Compound, Space group, Case, lab value, Functional, Remark, Result
ordered Ge₀.₂₅Si₀.₇₅, "Cmcm, no. 63", (001) plane strained biaxially by -1.5%, -, r²SCAN0, -, computed bandgap 1.6 eV
ClK₂ORb, "P4/mbm, no. 127", -, -, LDA (VWN), -, harmonic mean of the directional hole effective masses 0.992 mₑ
AgCuF₈Sr₂, "Fmmm, no. 69", -, -, DFT (PBEsol), -, incompressibility 66 GPa
MoN₃Ta₂, "R32, no. 155", +1% strain applied along the [0001] axis, -, HSE06 hybrid DFT, -, volume 10 Å³ per atom
ordered Sc₀.₂₅Ga₀.₅Al₀.₂₅N, "Amm2, no. 38", +0.75% strain applied along the [100] axis, -, WC, -, E(ε) − E(0) 0.466 meV atom⁻¹; stress along the uniaxial loading direction (positive for tension) 1.693 GPa
CuO₂Sr, "Cmcm, no. 63", "+3.6% shear, axes [010] and [001]", "unstrained CuO2Sr (Cmcm): highest zone-centre phonon = 580 cm⁻¹ (single crystal, polarized far-infrared reflectivity fit)", PET-OMat-S (machine-learned potential), without LO-TO splitting, maximum zone-center phonon frequency (no LO-TO splitting) 555 cm^-1
Cu₃O₂Rb, "P3̄m1, no. 164", -, -, MACE-MPA-0 (machine-learned potential), without LO-TO splitting, maximum zone-center phonon frequency (no LO-TO splitting) 576 cm^-1
ordered Rb₀.₅K₁.₅N₂F, "Cm, no. 8", at p = 5 GPa, -, HSE06 hybrid DFT, -, computed bandgap 0.0 eV
ordered In₀.₂Al₀.₈As₀.₂P₀.₂Sb₀.₆, "Cm, no. 8", -, -, r²SCAN-L, -, energy relative to the composition-weighted average of InAl₄As₂Sb₃ and InAl₄P₂Sb₃ in their Cm forms 0.621 meV atom⁻¹
ordered Mg₀.₄Hg₀.₂Zn₀.₄S, "R3m, no. 160", -, -, DFT (PBEsol), -, CBM effective mass 0.17 mₑ
MgGa2SiN4, I-42m, -, -, vdW-DF-cx, doubtful: it includes the strain energy of another functional's geometry, formation enthalpy -1.1 eV atom⁻¹
AlGe₂O₆Ta, "Pmm2, no. 25", -, -, r2SCAN meta-GGA, -, crystallographic density Dx 6.305 g cm⁻³; nearest-neighbor distance averaged over all atoms 1.881 Å; a 3.785 Å; unit-cell edge length b 7.639 Å; length of lattice vector c 4.092 Å; mean Ge-site bond distance (CN = 12) 2.715 Å
Hf6Mn3NiIr2, Immm, -, -, DFT-LDA, -, computed bandgap 0.0 eV
Al₄MgSr, "P6/mmm, no. 191", -2% strain applied along the [112̄0] axis, -, HSE06 hybrid DFT, -, volume 22 Å³ per atom
Co₂Sn₂Sr, "I4/mmm, no. 139", -, -, HSE06 hybrid DFT, without LO-TO splitting, maximum zone-center phonon frequency (no LO-TO splitting) 257 cm^-1
Al₂GaN₃, "I4̄m2, no. 119", at p = 6 GPa, "Al2GaN3 (alloy, P63mc): band gap = 4.87 eV (film, optical transmittance and reflectance)", HSE06 hybrid DFT, -, computed bandgap 4.5 eV
B3 BeTe, -, "uniaxial [001] strain of +1.5%, laterally clamped", -, r2SCAN meta-GGA, -, E(ε) − E(0) 1.574 meV atom⁻¹; stress along the uniaxial loading direction (positive for tension) 1.498 GPa
ordered Ba₀.₅Sr₀.₅Zn₀.₅Cd₁.₅AlSi, "P1, no. 1", -, -, PET-OMAD-S (machine-learned potential), -, formation enthalpy -0.3 eV atom⁻¹
Al₂Co₂Si, "P3̄m1, no. 164", +1% strain applied along the [0001] axis, -, r2SCAN meta-GGA, -, volume 13 Å³ per atom
Cl₆Fr₂InTl, "Fm3̄m, no. 225", -, -, PBEsol+D3(BJ)-ATM+SOC, -, elastic constant C44 4.12 GPa; Voigt-Reuss-Hill Poisson ratio ν_VRH 0.344; polycrystalline longitudinal elastic wave velocity vl 2.678 km s⁻¹; transverse elastic wave velocity in the polycrystal 1.304 km s⁻¹; ΘD (elastic) 137.6 K
K2SrSnS4, I-42m, -4.5% biaxial strain in the (001) plane, -, DFT (PBEsol), -, volume 24 Å³ per atom
Ti2TaNbGe2, P-4m2, on the lattice of Sc2TaNbGe2, -, r2SCAN meta-GGA, -, (ρλ)_c 21.88 10⁻¹⁶ Ω m²
GeHfPt, "P6₃mc, no. 186", -, -, HSE06 hybrid DFT, -, computed bandgap 0.0 eV
Be₂Cd₃S₄Se, "Cm, no. 8", -, -, DFT (PBEsol), -, transverse elastic wave velocity in the polycrystal 2.452 km s⁻¹; ΘD (elastic) 299.1 K
Ga₂GeIn, "Pmmm, no. 47", -, -, r2SCAN meta-GGA, -, crystallographic density Dx 6.537 g cm⁻³; nearest-neighbor distance averaged over all atoms 2.852 Å; a 2.950 Å; unit-cell edge length b 3.597 Å; length of lattice vector c 7.826 Å; mean Ge-site bond distance (CN = 12) 2.978 Å
GaLaO₂S, "P4mm, no. 99", -, -, rVV10, -, volume 17 Å³ per atom
ordered GeS₀.₅Te₀.₅, "Cm, no. 8", -, -, r2SCAN meta-GGA, doubtful: it relaxed to a cell whose proportions differ from the given one's by over 8%, computed bandgap 0.6 eV
AcLiPb₂Se₄, "I4/mmm, no. 139", -, -, SevenNet-l3i5 (machine-learned potential), -, formation enthalpy -1.1 eV atom⁻¹
Bi₂CuIn₈Ni, "I4/mmm, no. 139", -, -, HSE06 hybrid DFT, -, formation enthalpy 0.0 eV atom⁻¹
Zn3PCl2I, Pm, -, -, PBEsol+D3(BJ), doubtful: it includes the strain energy of another functional's geometry, formation enthalpy -0.7 eV atom⁻¹
AlAs₂Ga₂N, "I4̄m2, no. 119", at p = 2.5 GPa, -, r2SCAN meta-GGA, -, min. optical phonon freq. at Γ (imag. as negative) 71.67 cm^-1
AlAu₂Ta, "P6₃/mmc, no. 194", -, -, EAM (force field), doubtful: it relaxed to a cell whose proportions differ from the given one's by over 8%, incompressibility 107 GPa